DFT results

crystal; symmetry; system; functional; result; expt.
alpha-zirconium; P6_3/mmc; -; DFT (PBEsol); "lattice parameter a 3.185 Å; lattice parameter c 5.119 Å; density ρ 6.736 g/cc; average nearest-neighbor distance ⟨dNN⟩ 3.152 Å; min. Zr–1NN distance 3.152 Å; maximum first-shell bond length around zirconium 3.185 Å"; a = 3.23, c = 5.15 Å (α, hcp, phase stable below 840 C), density 6490 kg/m³ (343 K)
rock-salt TaC; Fm-3m; -; DFT (PBEsol); "lattice parameter a 4.440 Å; density ρ 14.64 g/cc; average nearest-neighbor distance ⟨dNN⟩ 2.220 Å; min. Ta–1NN distance 2.220 Å; maximum first-shell bond length around tantalum 2.220 Å"; a = 4.455 Å (B1 (NaCl), MC_x), density 14.5 g/cm³ (cubic, 293 K)
wurtzite ZnS; P63mc; +1.6% uniaxial strain along [0001]; DFT (PBEsol); "lattice parameter a 3.764 Å; lattice parameter c 6.301 Å; density ρ 4.186 g/cc; average nearest-neighbor distance ⟨dNN⟩ 2.321 Å; min. Zn–1NN distance 2.321 Å; maximum first-shell bond length around zinc 2.336 Å"; "unstrained ZnS (wurtzite 2H, P63mc): density 4.09 g/cm³ (X-ray density); unstrained ZnS (α, P63mc): a = 3.81, c = 6.26 Å (300 K)"
vacancy-ordered double perovskite rubidium hexachlorostannate; Fm-3m; -; r2SCAN meta-GGA; "lattice parameter a 10.15 Å; density ρ 3.186 g/cc; average nearest-neighbor distance ⟨dNN⟩ 2.701 Å"; a = 10.02 Å (single crystal, 105 K, single-crystal X-ray diffraction)
zincblende Sn0.5Ge0.5; -; -; DFT (PBEsol); "lattice parameter a 6.109 Å; density ρ 5.574 g/cc; average nearest-neighbor distance ⟨dNN⟩ 2.645 Å"; -
LiBSiO4; I-4; at 15 GPa; DFT (PBEsol); "lattice parameter a 4.220 Å; lattice parameter c 6.614 Å; density ρ 3.098 g/cc; average nearest-neighbor distance ⟨dNN⟩ 1.538 Å; min. B–1NN distance 1.454 Å; maximum first-shell bond length around boron 1.454 Å"; LiBSiO4 (I-4) at ambient pressure: a = 4.379, c = 6.778 Å (diffraction)
boron subphosphide; R-3m; -1.2% biaxial strain parallel to (0001); DFT (PBEsol); "lattice parameter a 5.898 Å; lattice parameter c 11.84 Å; density ρ 2.677 g/cc; average nearest-neighbor distance ⟨dNN⟩ 1.749 Å; min. B–1NN distance 1.725 Å; maximum first-shell bond length around boron 1.886 Å"; "unstrained B6P (R-3m): density 2.6 g/cm³ (crystal or theoretical maximum density); unstrained B6P (rhombohedral, R-3m): a = 5.984, c = 11.85 Å"
ZnTe; F-43m; at 1 GPa; DFT (PBEsol); "lattice parameter a 6.029 Å; density ρ 5.848 g/cc; average nearest-neighbor distance ⟨dNN⟩ 2.611 Å; min. Zn–1NN distance 2.611 Å; maximum first-shell bond length around zinc 2.611 Å; ΔV/V0 -1.737 %"; ZnTe (cubic, F-43m) at ambient pressure: a = 6.103 Å, density 5.51 g/cm³ (298 K)
CrB-type calcium monosilicide; Cmcm; at 6 GPa; DFT (PBEsol); "lattice parameter a 4.323 Å; lattice parameter b 10.34 Å; lattice parameter c 3.771 Å; density ρ 2.686 g/cc; average nearest-neighbor distance ⟨dNN⟩ 2.670 Å; min. Ca–1NN distance 2.960 Å"; "CaSi (Cmcm): a = 4.59, b = 10.795, c = 3.91 Å (diffraction, on the paper's own axes); CaSi (orthorhombic, Cmcm) at ambient pressure: density 2.39 g/cm³ (298 K)"
C15 LaPt2; Fd-3m; -; DFT (PBEsol); "lattice parameter a 7.747 Å; density ρ 15.12 g/cc; average nearest-neighbor distance ⟨dNN⟩ 2.897 Å"; a = 7.755 Å (diffraction)
ordered Hf0.5Zr0.25Ti0.25N; I4/mmm; -; DFT (PBEsol); "lattice parameter a 4.459 Å; lattice parameter c 8.892 Å; density ρ 10.37 g/cc; average nearest-neighbor distance ⟨dNN⟩ 2.206 Å"; -
magnesium germanium nitride; R-3m; +1.5% biaxial strain parallel to (0001); DFT (PBEsol); "lattice parameter a 3.010 Å; lattice parameter c 14.87 Å; density ρ 5.335 g/cc; average nearest-neighbor distance ⟨dNN⟩ 2.098 Å; min. Ge–1NN distance 2.059 Å; maximum first-shell bond length around germanium 2.059 Å"; unstrained MgGeN2 (Pna21): density 4.41 g/cm³ (X-ray density, X-ray powder diffraction)